Simulation summary

[r2SCAN] Cr2Pd9Pt in P4/mmm: magnetic moment = 0.00 Bohr magnetons per atom
[r2SCAN] SrRhCuGe2 in I-4m2: width of the photon-energy range with hyperbolic dispersion = 0.00 eV, mean imaginary part of the interband dielectric function from 800 to 2500 nm = 23
[r²SCAN+rVV10] CuC4ONH7Cl in C2/m: V/N = 10.0 Å³ per atom; vs observed: volume = 10.60 Å³/atom (100 K, diffraction)
[r2SCAN] TiMo2CoP4 in P-3m1: E_form = -0.79 eV per atom
[r2SCAN] KVNiAs2 in I-4m2: electron effective mass m* = 1.60 m0
[r²SCAN+rVV10] TlAmS2 in R-3m: Fermi-level DOS projected onto Tl 6s orbitals (per eV per Tl atom) = 0.017, Fermi-level DOS projected onto Tl 6p orbitals (per eV per Tl atom) = 0.048, Fermi-level DOS projected onto Am 6d orbitals (per eV per Am atom) = 0.054, Fermi-level DOS projected onto Am 5f orbitals (per eV per Am atom) = 1.28, Fermi-level DOS projected onto S 3p orbitals (per eV per S atom) = 0.19
[HSE06] Cs2Mn3CrF12 in R-3m: calculated band gap in one spin channel = 9.02 eV
[r2SCAN] CsCaInO3 in Cmcm: Cs 5p orbital occupancy per atom = 5.9, centre of gravity of the occupied Cs 5p states with respect to the top of the valence band = -7.36 eV, In 5s orbital occupancy per atom = 0.6, centre of gravity of the occupied In 5s states with respect to the top of the valence band = -4.47 eV, In 5p orbital occupancy per atom = 0.8, centre of gravity of the occupied In 5p states with respect to the top of the valence band = -2.66 eV
[r2SCAN] LaAuGa2Al in Imm2: mean net atomic charge of La from Bader analysis = 1.51 e, mean net atomic charge of Au from Bader analysis = -2.03 e, mean net atomic charge of Ga from Bader analysis = -0.37 e, mean net atomic charge of Al from Bader analysis = 1.26 e
[r2SCAN] Hf4CNS2 in P-3m1: DOS at the Fermi level (SOC included) = 0.32 per eV per atom, cohesive energy with SOC = 6.86 eV per atom
[HSE06] Li2CuW2O8 in P-1: calculated E_g = 3.71 eV
[r2SCAN] CdZrF6 in Fm-3m: electron density-of-states effective mass = 0.70 m0, effective conduction band density of states (300 K) = 1.5e+19 cm^-3, energy separation between the two lowest conduction bands = 0.57 eV, valence-band hole effective mass = 1.2 m0, m_h* (DOS) = 11 m0, hole effective density of states (Nv) at 300 K = 9.6e+20 cm^-3
[r²SCAN+rVV10] C18H26Lu2N2O20 in P-1: electron effective mass m* = 6.20 m0
[r²SCAN+U] BaCu2V2O8 in I-42d: maximum sphere-projected spin moment = 0.71 μ_B, mean spin splitting ⟨ΔE_s⟩ of the filled bands (topmost 1 eV) = 0.011 eV, mean spin-splitting energy over the first 1 eV of the unoccupied bands = 0.013 eV, energy of the most stable non-altermagnetic spin configuration with respect to the most stable altermagnetic one = 0.0 meV per magnetic atom
[r²SCAN+rVV10] LaAgGeTe3 in P21/m: average QTAIM atomic volume of Ag = 20.4 Å³, average QTAIM atomic volume of La = 23.6 Å³, average QTAIM atomic volume of Ge = 19.9 Å³, average QTAIM atomic volume of Te = 37.3 Å³
[r2SCAN] Sr2CuGe2O7 in P-421m: site-averaged Cu spin moment (incl. induced contributions) = 1 μ_B
[r2SCAN] ordered Sr0.5Ca0.5CO3 in C2/c: mean net atomic charge of Sr from Bader analysis = 1.70 e, mean net atomic charge of Ca from Bader analysis = 1.67 e, mean net atomic charge of C from Bader analysis = 2.36 e, mean net atomic charge of O from Bader analysis = -1.35 e
[r2SCAN] Sc4AgZnGa2 in R-3m: minimum scandium–zinc bond distance d_min = 2.87 Å, minimum scandium–gallium bond distance d_min = 2.89 Å, minimum scandium–silver bond distance d_min = 2.92 Å
[r²SCAN+rVV10] Ba3Pt in Cmcm: worst-axis resistivity scaling figure of merit ρ_0 × λ = 52.7 ×10⁻¹⁶ Ω m²
[r2SCAN] Cd3SeF4 in Cc: minimum cadmium–fluorine bond distance d_min = 2.21 Å, minimum cadmium–selenium bond distance d_min = 2.61 Å
[r²SCAN shifted to the HSE06 gap] TlY2F7 in Cmmm: photon energy hν at the 1 per micron onset of direct absorption = 6.93 eV, calculated absorption threshold measured from the band-gap energy = 0.31 eV, photon energy hν at the 10 per micron onset of direct absorption = 7.05 eV, direct contribution to the absorption coefficient at 589 nm = 0.00 per μm, η_max of an ideal 0.5 μm thick solar cell (direct transitions only) = 0.0 %
[r²SCAN + SOC] KP2HS6 in C2/c: valence-band spin splitting Δ_v = 0.00 meV, valence-band spin-splitting constant = 0.00 eV Å, spin splitting of the conduction band = 0.00 meV, spin-splitting parameter α of the conduction band = 0.00 eV Å
[r2SCAN] Ag2In2SnS6 in C2/m: elastic constant C11 = 107 GPa, elastic constant C12 = 37.2 GPa, elastic constant C13 = 34.3 GPa, elastic constant C22 = 118 GPa, elastic constant C23 = 25.9 GPa, elastic constant C33 = 80.4 GPa
[r2SCAN] CoCuAs in P4/nmm: g(E_F) = 0.61 per eV per atom
[r²SCAN+rVV10] MgHgTe2 in C2/c: E_form = -0.54 eV per atom
[r²SCAN+rVV10] ordered Hg0.5Cd0.5Se in Pmn21: K/G = 3.98, longitudinal speed of sound = 3.24 km/s, shear sound velocity = 1.41 km/s, average sound speed v_avg = 1.59 km/s, characteristic Debye temperature Θ = 154 K, lower limit of lattice thermal conductivity = 0.36 W m⁻¹ K⁻¹
[r²SCAN+rVV10] Bi4GeSe7 in P-3m1: electron density-of-states effective mass = 0.23 m0, effective conduction band density of states (300 K) = 2.7e+18 cm^-3, energy separation between the two lowest conduction bands = 0.04 eV, valence-band hole effective mass = 0.36 m0, m_h* (DOS) = 0.35 m0, hole effective density of states (Nv) at 300 K = 5.2e+18 cm^-3
[r²SCAN+U] CsTl2NpI8 in P-1: plasma frequency = 1.91 eV, Fermi-surface rms average of v_F = 11.6 ×10⁵ m/s, λ × ρ_0 = 155 ×10⁻¹⁶ Ω m², smallest principal plasma frequency = 0.03 eV, largest principal value of ω_p = 3.31 eV, electrical resistivity times electron mean free path (ρ·λ) for transport along the best axis = 51.9 ×10⁻¹⁶ Ω m²
[r2SCAN] Cu3AuAl2 in I41/amd (remark: metallic, and in good metals electrons carry most of the heat): K/G = 2.62, longitudinal speed of sound = 4.94 km/s, shear sound velocity = 2.48 km/s, average sound speed v_avg = 2.79 km/s, characteristic Debye temperature Θ = 349 K, lower limit of lattice thermal conductivity = 0.98 W m⁻¹ K⁻¹
[r2SCAN] MnPt5Ga in P4/mmm: magnetisation μ_0M = 0.46 T, electron spin polarisation at ε_F = -1 %
[r2SCAN] Ni2RhSb in P4/mmm: small-sphere absorption in water over the 400–700 nm range = 14 μm²/μm³, small-sphere absorption in water over the 700–1350 nm range = 2.8 μm²/μm³
[r2SCAN] Sc3Ni2RhSn3 in P-62m: g(E_F) = 0.36 per eV per atom